Computed values

tetragonal Zn4CdHf (P4/mmm) by HSE12 => electronic density of states near the Fermi level (within about 0.2 eV) 0.186 states/eV per atom
orthorhombic AlZn2Au3 (Cmmm), pressure: 5 GPa by DFT (PBEsol) => electronic density of states near the Fermi level (within about 0.2 eV) 0.208 states/eV per atom
rock-salt HfN (Fm-3m) by SG4 => electronic density of states near the Fermi level (within about 0.2 eV) 0.296 states/eV per atom, mean Fermi speed 11.06 10⁵ m/s, direction-averaged Drude plasma frequency 9.358 eV, mean ρ0 × λ over crystal directions 6.500 10⁻¹⁶ Ω m²; vs measured: HfN (Fm-3m): plasma energy 8.09 eV (film, 295 K, Drude-Lorentz fit to published optical spectra)
HfZr3Ge2N2 (P3m1) by DFT (PBEsol) => electronic density of states near the Fermi level (within about 0.2 eV) 0.389 states/eV per atom, GH 87.43 GPa, VRH Young's modulus 224.2 GPa, second-order elastic constant C11 254.4 GPa, second-order elastic constant C12 104.4 GPa, second-order elastic constant C13 140.0 GPa